Computed values

[HSE06@PBE] Ge1 O4 Si1 (C2221), (110) slab, 10.1 Å slab: calculated Eg^dir = 5.787 eV
[PBEsol] Be3 Hg1 S2 Se2 (R3m), (11-20) slab, 5.5 Å slab: calculated Eg^dir = 1.488 eV
[HSE06@PBE] S1 Se3 W2 (Cm): calculated Eg^dir = 1.876 eV
[PBE+D3(BJ)] Bi2 S1 Te2 (R3m), two-dimensional (2D) nanosheet, number of layers: 1: calculated Eg^dir = 1.354 eV; vs experiment: bulk Bi2 S1 Te2 (R-3m): band gap 0.22 eV (polycrystal, from the Seebeck coefficient against temperature)
[WC] magnesium zinc telluride MgZn4Te5 (R3m): calculated Eg^dir = 1.349 eV
[LDA] Bi2O2Se (bismuth oxyselenide) (I4/mmm), (101) slab, 3.7 Å slab: calculated Eg^dir = 1.796 eV
[PBEsol] Ge1 Hg1 Se2 (Pmn21), (100) slab, 7.8 Å slab: calculated Eg^dir = 0.467 eV
[PBE+D3(BJ)] Ga2 Ge1 Te1 (R3m), (11-20) slab, 8.3 Å slab: calculated Eg^dir = 0.837 eV
[r2SCAN] hafnium titanium sulfide Hf2TiS6 (C2/m): calculated Eg^dir = 0.568 eV
[HSE06@PBE] BiSI (bismuth sulfoiodide) (Pnma), (010) slab, 8.3 Å slab: calculated Eg^dir = 2.901 eV; vs experiment: bulk BiSI (Pnma): smallest direct gap 1.63 eV (room-temperature photoluminescence peak)
[PBE] Ge1 S4 Zn2 (I-42m), (101) slab, 4.7 Å slab: calculated Eg^dir = 2.721 eV
[LDA] 2H-tungsten ditelluride, two-dimensional (2D) nanosheet, 2 ML: calculated Eg^dir = 1.135 eV
[PBE0@PBE] Sb2 Se2 Te1 (R3m) (remark: doubtful: the step to a band edge, which was taken from another method's bands, may not hold here): calculated Eg^dir = 0.658 eV
[HSE06@PBE] HfO2 (Pbca): calculated Eg^dir = 5.793 eV; vs experiment: HfO2 (monoclinic, P21/c): smallest direct gap 5.61 eV (powder, 300 K, diffuse reflectance)
[PBE0@PBE] Nb2O5 (niobium pentoxide) (Pmmn), (100) slab, 9.5 Å slab: calculated Eg^dir = 4.870 eV; vs experiment: bulk Nb2O5 (orthorhombic, Pbam): band gap 3.5 eV
[HSE06@PBE] wurtzite AlN (P63mc), (10-10) surface, 5.4 Å film: calculated Eg^dir = 3.840 eV; vs experiment: bulk AlN (hexagonal, P63mc): band gap 6.0 eV